According to r2SCAN+rVV10, InCu₅Sb (space group P4/mmm, #123) has a formation energy of 0.10 eV per atom.

According to r2SCAN+D4, AgCdCl₃ (space group P3̄1m, #162) has a mean electronic relative permittivity of 3.556, a long-wavelength refractive index (mean over directions) of 1.886 and a birefringence (extraordinary less ordinary index) of -0.121.

At the r²SCAN level, InHgPTe (space group R3m, #160) ((101̄0) plane strained biaxially by +3%, remaining dimensions unchanged) (remark: doubtful: the gap is so narrow that the bands may be crossed or inverted) shows a computed band gap of 0.03 eV.

At the PBEsol level, CuIrMo₆ (space group P4/mmm, #123) shows a lowest optical phonon at the zone centre (negative if imaginary) of 118.8 cm⁻¹, a resistivity from phonons at 300 K (in the basal plane) of 15.73 μΩ cm, a resistivity from phonons at 300 K (along c) of 19.18 μΩ cm, an electron-phonon coupling constant λ of 0.681 and an electrons' mean free path at 300 K of 4.448 nm.

According to mBEEF, L12 SnPd₃ has a volume of 15.7 Å³ per atom. When SnPd3 (Pm-3m) is measured, the volume is 15.71 Å³/atom (diffraction).

According to LDA, Pb₂GeSn (space group Pmm2, #25) (remark: without LO-TO splitting) has a highest zone-center phonon frequency of 201 cm⁻¹.

At the AM05 level, Pb5S2Se3 (space group I4/mmm) (+3% biaxial strain in the (001) plane) shows a volume of 29.0 Å³ per atom.

According to r²SCAN, Hf2N2S (space group P63/mmc) (remark: without LO-TO splitting) has a highest zone-center phonon frequency of 644 cm⁻¹.

According to r²SCAN, Ga₂In₄P₃As₃ (space group P3m1, #156) (under 4 GPa pressure) (remark: without LO-TO splitting) has a highest zone-center phonon frequency of 387 cm⁻¹.

According to r2SCAN+rVV10, Al₂NbTi₂ (space group Amm2, #38) has a density of states within about 0.2 eV of the Fermi level of 0.799 states/eV per atom.

At the r2SCAN+SOC level, D022 TaPd3 (space group I4/mmm) (+2.4% uniaxial strain along [100]) shows a computed band gap of 0.00 eV.

According to PET-MAD-S 1.6 (machine-learned potential), Ba₄H₄At₃I (space group I4mm, #107) has a formation energy of -1.40 eV per atom.

At the SCAN+rVV10 level, AuBa₂As (space group R3̄m, #166) (remark: doubtful) shows a hole mass (harmonic mean over directions) of 0.876 m_e.

According to r²SCAN, Al₃InSb₂As₂ (space group Amm2, #38) has a lowest optical phonon at the zone centre (negative if imaginary) of 42.52 cm⁻¹.

At the CAM-B3LYP level, Au₂Ca₂AsP (space group P3m1, #156) shows a volume of 21.9 Å³ per atom.

According to SCAN+rVV10, AgYS₂ (space group P4̄2₁m, #113) has a volume of 21.6 Å³ per atom.

According to PET-OMat-S (machine-learned potential), chalcopyrite MgSiP2 (space group I-42d) (+2% uniaxial strain along [100]) has a mean lattice thermal conductivity at 300 K of 17.20 W/(m K), a lattice thermal conductivity across the c axis at 300 K of 17.79 W/(m K), a lattice thermal conductivity along the c axis at 300 K of 16.01 W/(m K) and a mean lattice thermal conductivity at 300 K with a single isotope of each element of 17.52 W/(m K).

At the LDA level, K2InH5 (space group P4/mmm) shows a volume of 15.9 Å³ per atom.

At the r²SCAN level, MgNa₂SiTe₄ (space group I4̄, #82) (remark: doubtful: it relaxed to a cell whose proportions differ from the given one's by over 8%) shows an elastic constant C33 of 17.16 GPa, an elastic constant C44 of 11.11 GPa, a Poisson's ratio (Hill average) of 0.383, a longitudinal speed of sound in a polycrystal of 2.708 km/s, a transverse speed of sound in a polycrystal of 1.180 km/s and an elastic Debye temperature of 121.9 K.

According to r²SCAN, Ag2ScGaSSe3 (space group P1) has a formation energy of -0.87 eV per atom.

At the HSE06 level, MgZnY4O8 (space group F-43m) shows a hole mass (harmonic mean over directions) of 1.222 m_e, a shear modulus (Hill average) of 67.68 GPa, a Young's modulus (Hill average) of 172.5 GPa, a highest zone-centre vibration of the computed cell of 561.2 cm⁻¹, an energy of mixing from ZnY2O4 and MgY2O4 in the Fd-3m structure of -0.629 meV/atom and a Poisson's ratio (Hill average) of 0.275.

According to PET-OMat-S (machine-learned potential), AgPd₅Si (space group P4/mmm, #123) has a lowest optical phonon at the zone centre (negative if imaginary) of 75.40 cm⁻¹.

At the r²SCAN level, BiLiS₂ (space group R3̄m, #166) (biaxial ε_∥ = +1.5%, (0001) plane) shows a strain normal to the (0001) plane of -1.032 %.

At the r²SCAN level, TiZr₂HfO₈ (space group Pm, #6) shows a lowest optical phonon at the zone centre (negative if imaginary) of 15.29 cm⁻¹, a mean electronic relative permittivity of 3.185 and a long-wavelength refractive index (mean over directions) of 1.785.

According to HSE06, SnGeSi (space group P3̄m1, #164) (sheared by +1.8% between the [112̄0] and [11̄00] axes) (remark: without LO-TO splitting) has a highest zone-center phonon frequency of 433 cm⁻¹.

At the r2SCAN+SOC level, SnHg₂GeP₄ (space group I4̄, #82) shows a volume of 23.7 Å³ per atom.

According to LAK, Hf2GeN (space group P63/mmc) (-2.4% biaxial strain in the (0001) plane) has a volume of 15.1 Å³ per atom.

At the SevenNet-0 (machine-learned potential) level, CuGeF6 (space group P-1) (-0.5% biaxial strain in the (001) plane) (remark: without LO-TO splitting) shows a highest zone-center phonon frequency of 588 cm⁻¹.

According to r²SCAN, Mg₃HgS₄ (space group R3m, #160) has a formation energy of -1.30 eV per atom.

At the G0W0+BSE level, cubic AlN (space group F4̄3m, #216) (uniaxial [110] strain of -3%, laterally clamped) shows a refractive index at 589 nm with excitons of 2.184. In experiments on unstrained AlN (P63mc), the refractive index is 2.15 (infrared).

At the LDA level, AlIrHfSr (space group F4̄3m, #216) shows a mean electron effective mass of 0.77 electron masses.

At the GFN1-xTB (tight binding) level, In₂PAs (space group R3m, #160) (biaxial ε_∥ = +3%, (0001) plane) shows a lowest optical phonon at the zone centre (negative if imaginary) of 21.51 cm⁻¹.